bismuth indium bromide (BiInBr₆), sheet, in-plane εxx = εyy = +1.2% / DFT-HSE06 / EA 3.79 eV
CdHgSSe in R3m, #160 / DFT-PBE / ΔHf -0.43 eV/atom
KScAg4O4 in I-4m2 / DFT (LDA) (remark: doubtful) / hole eff. mass (directional harmonic avg.) 1.796 m0
cadmium titanium chloride (CdTiCl₆), sheet, in-plane εxx = εyy = +1.6% / DFT-HSE06 / calculated minimum vertical band gap 3.388 eV
GaAlAsSb in R3m, #160, using the GaAlPSb cell parameters / DFT-PBEsol / average electron effective mass 0.23 m0
beta-tridymite SiO2 in P63/mmc / DFT-PBE / cell volume per atom 17.6 A^3/atom [experiment: volume = 15.23 Å³/atom (diffraction)]
intermetallic MgPd₃ in Cmmm, #65, -2.4% uniaxial strain parallel to [001] / DFT-PBE / d_max from Mg to its first coordination shell 2.877 Å / mean transverse strain ε_trans 0.913 %
cubic perovskite KMgF₃ / MS2 / calculated energy gap 7.47 eV
In5P3As2 in Cm / PET-OMAD-S (machine-learned potential) / ΔHf -0.20 eV/atom
NbWTi2O8 in Pm / DFT-PBEsol / ΔHf -2.70 eV/atom
ScCu2InO4 in P-3m1, -3% biaxial strain in the (0001) plane / DFT-PBE / calculated minimum vertical band gap 1.062 eV
Nb2AsP in Imm2, +2% biaxial strain in the (100) plane / MACE-MPA-0 (machine-learned potential) / total energy per atom referenced to zero strain 12.98 meV per atom / mean biaxial stress (tension positive) 5.999 GPa
indium gallium aluminum nitride (InGa₂Al₃N₆) in P3m1, #156, (10-10) plane strained biaxially by -2.4% / DFT-PBE / cell volume per atom 11.5 A^3/atom
tantalum niobium vanadium nitride (Ta₂NbV₃N₆) in P-6, #174, (0001) plane strained biaxially by +3% / MACE-MPA-0 (machine-learned potential) / total energy per atom referenced to zero strain 26.56 meV per atom / mean biaxial stress (tension positive) 12.73 GPa
indium gallium aluminum nitride (In₃GaAl₂N₆) in Cm, #8, (100) plane strained biaxially by +1% / DFT-PBE / d_max from Al to its first coordination shell 1.981 Å / out-of-plane strain ε⊥ for the (100) orientation -0.826 %
AlBN₂ in Cmm2, #35 / rev-vdW-DF2 / cell volume per atom 11.7 A^3/atom
wurtzite AlN in P63mc, -1.2% uniaxial strain along [0001] / PBE+D3(BJ) / total energy per atom referenced to zero strain 1.422 meV per atom / applied uniaxial stress (σ > 0 for tension) -3.618 GPa
GaAl₂PAs₂ in P3m1, #156, (0001) plane strained biaxially by -3.6% / DFT-PBEsol / cell volume per atom 20.8 A^3/atom
yttrium indium nitride (YIn₄N₅) in I4/m, #87, (001) plane strained biaxially by +1.5% / GFN1-xTB (tight binding) / cell volume per atom 7.7 A^3/atom
niobium zirconium oxide (NbZr₂O₆) in P-3m1, #164, (0001) plane strained biaxially by +3.6% / DFT-r2SCAN / unit-cell edge length a 3.702 Å / c-axis lattice parameter 8.372 Å / density ρ 6.207 g/cc / average nearest-neighbor distance ⟨dNN⟩ 2.139 Å / minimum first-shell distance around Zr 2.158 Å / d_max from Zr to its first coordination shell 2.244 Å
Ag₂PdP₂O₇ in C2/c, #15, (010)-plane biaxial strain: +2%, cell clamped out of plane / DFT (LDA) (remark: doubtful: a control may not isolate what it is meant to, or may not be quite as described) / calculated energy gap 1.06 eV
InGaN2 in P-4m2 / revPBE+D3(BJ) / lowest q = 0 optical phonon frequency ν_opt (minus sign if imaginary) 141.2 cm^-1
MgSnN2 in P-6m2 / MACE-MPA-0 (machine-learned potential) (remark: without LO-TO splitting) / ω_max(Γ) 441 cm^-1
TaNbS2Se2 in P3m1 / DFT-PBE / DOS near EF (about ±0.2 eV) 0.859 states/eV per atom